With DFT (PBE), we obtain for ReTlS4 [#141] (external pressure of 2 GPa) (remark: doubtful) a CBM effective mass of 0.63 m₀.
Calculations on ordered K$_{0.4}$Na$_{0.6}$I [I4/mmm] with DFT (PBEsol) yield a lowest zone-center optical phonon frequency (negative if imaginary) of 21.00 cm-1, a mean electronic dielectric constant ε$_∞$ of 3.232, an orientationally averaged refractive index in the long-wavelength limit of 1.798 and a birefringence (n$_e$ − n$_o$) of -0.005.
With PBE+U, we obtain for CaF$_6$LiNi [P$\bar{3}$1c] a volume of 12 Å3/atom.
With DFT (PBE), we obtain for Ca2TaSnO6 [P4/mmm] (at 2.5 GPa) a density of states within about 0.2 eV of the Fermi energy of 0.242 states/eV per atom.
With DFT (LDA), we obtain for cubic perovskite O$_3$PbSn (P = 5 GPa) a calculated band-gap energy of 2.0 eV. In experiments on O3PbSn (Fd-3m) at ambient pressure, the band gap is 2.8 eV (powder, UV-vis diffuse reflectance).
With RPBE, we obtain for Ba$_3$IrMn$_2$O$_9$ [R3m] (biaxially strained by -3% in the (0001) plane) (remark: doubtful) a density of states within about 0.4 eV of the Fermi energy of 0.309 states/eV per atom and an electron spin polarization in an energy window around E$_F$ of -35.31 %.
Calculations on Be$_3$O$_3$SeZn [Pm] (+1.5% [100] uniaxial strain) with DFT (PBEsol) yield a d$_{max}$ from Se to its first coordination shell of 2.789 Å and an average strain perpendicular to the loading direction of -0.403 %.
With DFT (PBE), we obtain for SeZn (biaxially strained by +2% in the (111) plane) (remark: without LO-TO splitting) a highest optical phonon frequency at Γ of 192 cm-1. In experiments on unstrained SeZn (zincblende, F-43m), the highest zone-centre phonon is 207 cm⁻¹ (Raman scattering).
Calculations on S$_3$SeSnZr [P3m1] with rVV10 yield a G$_{VRH}$ of 19.89 GPa, a modulus of elasticity (Hill average) of 50.45 GPa, an elastic modulus C$_{11}$ of 114.7 GPa, an elastic modulus C$_{12}$ of 29.54 GPa and an elastic modulus C$_{13}$ of 12.80 GPa.
With DFT (r2SCAN), we obtain for Cs4As3Cl3 [Cm] (+2% biaxial strain in the (001) plane, other dimensions held) a calculated direct gap E$_g$,dir of 0.571 eV.
With PET-MAD-S 1.6+D3(BJ) (machine-learned potential), we obtain for sinoite (N$_2$OSi$_2$) (+2% [100] uniaxial strain) an energy difference ΔE with respect to the unstrained lattice of 4.066 meV per atom and a uniaxial normal stress (compression negative) of 5.582 GPa.
Calculations on GeN$_4$Si$_2$ [P2$_1$/m] (-2% [100] uniaxial strain) with DFT (LDA) yield an orientationally averaged effective hole mass (harmonic average) of 1.101 m₀, an energy difference ΔE with respect to the unstrained lattice of 3.583 meV per atom and a uniaxial normal stress (compression negative) of -5.101 GPa.
With DFT (PBE), we obtain for BiGe$_2$LiP$_4$ [I$\bar{4}$] a formation energy from the elements of -0.1 eV/atom.
With SevenNet-l3i5 (machine-learned potential), we obtain for Fe$_2$GaPbPr [I4mm] (remark: not the ground state; without LO-TO splitting) a highest optical phonon frequency at Γ of 222 cm-1.
Calculations on CsF$_6$Rb$_2$Sc [I4/m] with DFT (PBEsol) (remark: doubtful) yield an orientationally averaged effective hole mass (harmonic average) of 3.542 m₀.
Calculations on Bi$_2$Zn$_3$ [Pn$\bar{3}$m] with DFT (LDA) (remark: doubtful) yield a density of states within about 0.2 eV of the Fermi energy of 0.272 states/eV per atom.